Computed values

Li2Cr2TeO6 (C2/m); PBE+U; volume 11.7 Å³/atom
HfZrSe4 (P-4m2); PET-OMat-S (machine-learned potential); volume 24.4 Å³/atom
ZnAl2P2I2 (C2), -2% biaxial strain parallel to (001); GGA-PBE; volume 27.8 Å³/atom
WMo (P4/mmm); EAM (force field); volume 15.8 Å³/atom
Sn2SiGeO8 (P1); r²SCAN; volume 18.1 Å³/atom
ScPb2NbO6 (Amm2); MACE-MPA-0 (machine-learned potential); volume 14.5 Å³/atom
FePt2Mn (Pmmm), -1% uniaxial strain parallel to [010]; GGA-PBEsol; volume 13.6 Å³/atom
RbLiNb2O6 (R3); WC; volume 16.2 Å³/atom
PtNi3Ge2Si2 (Pm), +2% uniaxial strain parallel to [001]; GGA-PBEsol; volume 13.4 Å³/atom
VSnSe4 (P2/m); PBE+D3(BJ); volume 22.4 Å³/atom
NaZn2Ge2 (I4/mmm); r²SCAN; volume 18.8 Å³/atom
Mg2PbGeO4 (Cm); rev-vdW-DF2; volume 12.9 Å³/atom
FePt2Ni (Pmmm); GGA-PBEsol; volume 13.1 Å³/atom
BaCaCu2Si2 (Pmm2); RPBE; volume 23.9 Å³/atom
B1 yttrium monotelluride; revPBE; volume 29.8 Å³/atom [experiment: volume 28.30 Å³/atom (diffraction)]
TiWAl2 (Cmmm); EAM (force field); volume 17.4 Å³/atom
Na3F2Cl (Immm), ordered Immm structure; PET-MAD-S 1.6 (machine-learned potential); volume 15.6 Å³/atom
Se (Pm-3m); PBE+D3(BJ); volume 21.7 Å³/atom [experiment: Se (P21/c): volume 30.28 Å³/atom (diffraction)]
L10 TiGa (P4/mmm), -1.2% uniaxial strain parallel to [001]; GGA-PBEsol; volume 15.1 Å³/atom
cubic tin monotelluride, pressurized to 3 GPa; GGA-PBEsol; volume 29.4 Å³/atom [experiment: SnTe (Fm-3m) at ambient pressure: volume 31.55 Å³/atom (diffraction)]
TaSi3C2Ge2 (P3m1), pressurized to 4 GPa; MACE-MPA-0 (machine-learned potential); volume 14.0 Å³/atom
NaLiTe2 (P6_3/mmc); r²SCAN; volume 28.7 Å³/atom
BeHg2Zn (P2_1), -1% uniaxial strain parallel to [001]; GGA-PBEsol; volume 17.7 Å³/atom
Ga2CS (R3m); GGA-PBE; volume 16.6 Å³/atom
BaNiS2 (P4/nmm); PET-OMat-S (machine-learned potential); volume 22.0 Å³/atom [experiment: volume 21.82 Å³/atom (diffraction)]
Cr6RuPdN2 (P4/mmm); GGA-PBE; volume 11.3 Å³/atom
aluminium antimonide (Pa-3); PET-MAD-S 1.6 (machine-learned potential); volume 27.0 Å³/atom [experiment: AlSb (F-43m): volume 28.86 Å³/atom (diffraction)]
SnGe7 (R3m), +1.5% biaxial strain in the (0001) plane; GFN1-xTB (tight binding); volume 25.7 Å³/atom
YZrPt4 (F-43m), pressurized to 5 GPa; GGA-PBEsol; volume 17.3 Å³/atom
W3Mo2 (C2/m), -1% biaxial strain parallel to (010); EAM (force field); volume 15.7 Å³/atom
Ti2CS (P63/mmc), at 4 GPa; revTPSS; volume 12.1 Å³/atom [experiment: Ti2CS (P63/mmc) at ambient pressure: volume 12.49 Å³/atom (diffraction)]
cubic sodium tetrathiophosphate, +1.5% uniaxial strain parallel to [111]; optB88-vdW; volume 21.2 Å³/atom [experiment: unstrained Na3PS4 (P-421c): volume 21.44 Å³/atom (300 K, diffraction)]